BaCu2O4 (I41/a, no. 88); DFT-PBEsol; volume: 13.3 Å³/atom
KZnCoH6 (P312, no. 149), in the RbZnCoH6 lattice; SevenNet-0+D3(BJ) (machine-learned potential) (remark: doubtful: it relaxed to a cell whose proportions differ from the given one's by over 8%); elastic constant C44: 11.32 GPa; Poisson's ratio (Hill average): 0.286; longitudinal speed of sound in a polycrystal: 4.548 km/s; transverse speed of sound in a polycrystal: 2.490 km/s; elastic Debye temperature: 378.9 K
Au2HgSiS2Se2 (Fmm2, no. 42); DFT-PBEsol; formation energy: -0.16 eV/atom
Ru5NiSi6 (C2/m, no. 12), +2% uniaxial deformation along [010], cell otherwise fixed; DFT (r2SCAN); density of states within about 0.4 eV of the Fermi level: 0.415 states/eV per atom; energy relative to the unstrained cell: 5.082 meV/atom; uniaxial stress, positive in tension: 6.791 GPa
Pb4Sn2S3Se3 (Cm, no. 8), biaxial ε∥ = -0.5%, (100) plane; optB88-vdW; volume: 28.8 Å³/atom
MgPd6Al (P4/mmm); DFT (r2SCAN); volume: 14.9 Å³/atom
C8H4I2O2 (C2/c); rVV10; bulk modulus: 15 GPa
Tl2TeO2F4 (I4/m, no. 87); DFT-PBEsol; elastic constant C44: -2.15 GPa
Cs3Rb3Bi2 (P3m1, no. 156); PET-OMAD-S (machine-learned potential); shear modulus (Hill average): 5.99 GPa; Young's modulus (Hill average): 14.78 GPa; elastic constant C11: 18.52 GPa; elastic constant C12: 6.10 GPa; elastic constant C13: 3.68 GPa; elastic constant C33: 19.23 GPa
YAlCu2O2Se2 (P4mm, no. 99); SCAN+rVV10; density of states within about 0.2 eV of the Fermi level: 0.059 states/eV per atom
ZrVFe2Ir2Ga2 (P-4m2, no. 115); DFT-PBEsol; magnetic moment: 0.12 μB/atom
Y6CuAuAl4 (I4/mmm), on the lattice of Sc6CuAuAl4; DFT-PBEsol; elastic constant C33: 156.1 GPa; elastic constant C44: 90.66 GPa; Poisson's ratio (Hill average): 0.352; longitudinal speed of sound in a polycrystal: 5.474 km/s; transverse speed of sound in a polycrystal: 2.617 km/s; elastic Debye temperature: 331.2 K
Ti2Te (P63/mmc); DFT (r2SCAN); density of states within about 0.2 eV of the Fermi level: 0.714 states/eV per atom; shear modulus (Hill average): 57.53 GPa; Young's modulus (Hill average): 144.4 GPa; elastic constant C11: 143.4 GPa; elastic constant C12: 54.57 GPa; elastic constant C13: 73.77 GPa
Ti2TaV3C4 (P-3m1, no. 164); DFT (r2SCAN); volume: 11.6 Å³/atom
Sr2Si3 (Cmcm, no. 63), biaxial ε∥ = +2.4%, (001) plane; DFT (r2SCAN); longest distance from Si to its first shell of neighbours: 2.441 Å; strain normal to the (001) plane: -1.259 %
InBPSb (P2221, no. 17); optPBE-vdW (remark: doubtful: it relaxed to a cell whose proportions differ from the given one's by over 8%; without LO-TO splitting); highest zone-center phonon: 714 cm-1
LiRhSe2 (R-3m, no. 166); MACE-MPA-0 (machine-learned potential); volume: 18.8 Å³/atom
Sc3TiO (Pm-3m); DFT (r2SCAN) (remark: not the ground state); density of states within about 0.2 eV of the Fermi level: 0.836 states/eV per atom; spin polarisation near the Fermi level: -39.40 %
Hf2TaWS8 (P3m1, no. 156); DFT (LDA); theoretical band gap: 0.00 eV
Cs3PSeS2 (Cm), Cm order with 33% unlike pairs; DFT (r2SCAN); volume: 35.7 Å³/atom
Sr2NbN3 (C2/c, no. 15); hybrid DFT (HSE06); theoretical smallest direct gap: 3.482 eV
HgMg3Se2Te2 (R3m, no. 160); DFT (LDA); electron effective mass: 0.10 m_e
TaNb5C6 (R32), -1.5% biaxial strain in the (0001) plane; DFT-PBEsol; density of states within about 0.4 eV of the Fermi level: 0.411 states/eV per atom; energy relative to the unstrained cell: 11.00 meV/atom; mean in-plane stress, positive in tension: -9.252 GPa
NaPuCO5 (P63/mmc, no. 194); mBEEF; magnetic moment: 0.38 μB/atom
TiTaCo3Cu (R3m); PET-OMat-S (machine-learned potential); lowest optical phonon at the zone centre (negative if imaginary): -45.42 cm⁻¹
Be2SbN3 (Cmc21, no. 36); DFT (r2SCAN); electron effective mass: 0.32 m_e
HfTiZr2Ni2Si6 (Cm, no. 8); hybrid DFT (HSE06); theoretical band gap: 0.00 eV
Ge (P43212), +1.5% biaxial strain in the (100) plane; DFT-PBEsol; volume: 21.0 Å³/atom [experiment: unstrained Ge (P43212): volume = 20.45 Å³/atom (diffraction)]
Zr3Ir2Cu (Cmmm); hybrid DFT (HSE06); density of states within about 0.2 eV of the Fermi level: 0.382 states/eV per atom
CrRh3 (Pm-3m, no. 221), biaxial ε∥ = -2%, (001) plane; PBEsol+DMFT; theoretical band gap: 0.00 eV
Al3In3P2N3Sb (Pmm2, no. 25), biaxial ε∥ = +0.5%, (100) plane; DFT (r2SCAN); density of states within about 0.4 eV of the Fermi level: 0.221 states/eV per atom; energy relative to the unstrained cell: 0.409 meV/atom; mean in-plane stress, positive in tension: 0.719 GPa
AuSbO2 (R-3m), -3% biaxial strain in the (0001) plane, other dimensions held; AM05; energy relative to the unstrained cell: 20.23 meV/atom; mean in-plane stress, positive in tension: -6.584 GPa